## quaternary Heusler MnFeCoGa in F-43m, 1 + 1 superlattice
DFT (LDA) results
net moment: 0.76 μB per atom
measured: MnFeCoGa (F-43m): saturation moment per atom 0.8025 μB (5 K, SQUID magnetometry)

## 1T-MnSe2 in P-3m1
rev-vdW-DF2 results
net moment: 0.90 μB per atom
measured: MnSe2 (P-3m1): saturation moment per atom 1.3 μB (monolayer, film, approximate, MBE-grown on GaSe-seeded GaAs)

## LaCmCl6 in P-6
DFT-HSE06 results
net moment: 0.88 μB per atom

## CoNiFeCu in Pmm2, 1 + 1 superlattice
DFT (LDA) results
net moment: 1.15 μB per atom

## cubic Cs<sub>2</sub>RuI<sub>6</sub> in Fm-3m
HSE12s results
net moment: 0.22 μB per atom

## orthorhombic CrAu<sub>5</sub> in Cmmm
DFT-r2SCAN results
net moment: 0.73 μB per atom

## full-Heusler Co<sub>2</sub>FeAl
DFT-PBEsol results
net moment: 1.23 μB per atom
measured: saturation moment per atom 1.32 μB (L2_1, 4 K)

## zircon-type LuCrO<sub>4</sub>
DFT-r2SCAN results
net moment: 0.17 μB per atom

## hexagonal CeAgGe in P6<sub>3</sub>mc
DFT-PBEsol results
net moment: 0.33 μB per atom

## tetragonal MgMnSe<sub>2</sub> in P4/mmm, 1 + 1 superlattice
rSCAN results
remark: not the ground state
net moment: 1.25 μB per atom

## tetragonal ordered CoAlSi<sub>0.5</sub>Ge<sub>0.5</sub> in P4mm, 1 + 1 superlattice
SOGGA11 results
remark: doubtful
net moment: 0.11 μB per atom

## PdNi2 in P-3m1
DFT-PBEsol results
net moment: 0.56 μB per atom

## tetragonal Tb<sub>2</sub>CuInC in P4/mmm
DFT-HSE06 results
net moment: 2.54 μB per atom

## tetragonal ordered Co<sub>3</sub>Al<sub>0.5</sub>Ga<sub>0.5</sub> in P4/nmm, 2 + 2 superlattice
DFT-PBEsol results
net moment: 0.93 μB per atom

## tetragonal NbWFe<sub>2</sub>Co<sub>8</sub> in P-4m2, 1 + 1 superlattice
mBEEF results
net moment: 1.33 μB per atom

## trigonal MnAsTe<sub>2</sub> in P-3m1, 3 + 3 superlattice
DFT-r2SCAN results
net moment: 1.06 μB per atom

## orthorhombic Co<sub>6</sub>Al<sub>5</sub>Ge in Cmmm
DFT-r2SCAN results
net moment: 0.20 μB per atom

## tetragonal MnFeNi<sub>4</sub>Si<sub>2</sub> in P4/mmm
HSEsol results
net moment: 1.11 μB per atom

## tetragonal ordered Mo<sub>0.5</sub>W<sub>0.5</sub>FePt<sub>2</sub> in P4/mmm, 1 + 1 superlattice
mBEEF results
net moment: 0.87 μB per atom

## orthorhombic RuWCo<sub>2</sub> in Pmm2, 3 + 3 superlattice
DFT-PBEsol results
net moment: 0.08 μB per atom

## tetragonal PtPdFe<sub>3</sub> in I4mm
DFT-PBEsol results
net moment: 1.72 μB per atom

## CrWMn2O8 in Amm2, 1 + 1 superlattice
DFT-r2SCAN results
net moment: 0.83 μB per atom

## Mo4Fe in I4/m
DFT-PBEsol results
net moment: 0.45 μB per atom

## LaCo in P63/mmc
AM05 results
remark: doubtful: the run may have ended in a false, metastable or unconverged electronic or spin state
net moment: 0.00 μB per atom

## tetragonal NbFe<sub>2</sub>Pt in P4/mmm
WC results
net moment: 0.67 μB per atom

## PuSn2 in P6/mmm
DFT-r2SCAN results
net moment: 1.98 μB per atom

## orthorhombic LuScMn<sub>2</sub>Ru<sub>2</sub>Ge<sub>4</sub> in C222
DFT-r2SCAN results
net moment: 0.59 μB per atom

## Heusler FeCo<sub>2</sub>Ge in Fm-3m
DFT-PBEsol results
net moment: 1.35 μB per atom
measured: saturation moment per atom 1.425 μB (full-Heusler)

## AgAuCu2Co2Sn2 in Pmmm, 2 + 2 superlattice
HISS results
remark: doubtful: the cell isn't fully relaxed
net moment: 0.51 μB per atom

## monoclinic Cr<sub>2</sub>TiSe<sub>4</sub> in C2/m
DFT-r2SCAN results
net moment: 1.14 μB per atom

## rhombohedral Nb<sub>2</sub>Ta<sub>2</sub>Co<sub>6</sub>AgIr in R3m, 2 + 2 superlattice
DFT-PBEsol results
net moment: 0.11 μB per atom

## tetragonal CuF<sub>2</sub> in P4<sub>2</sub>/mnm
DFT-PBEsol results
remark: doubtful: it relaxed to a cell whose proportions differ from the given one's by over 8%
net moment: 0.33 μB per atom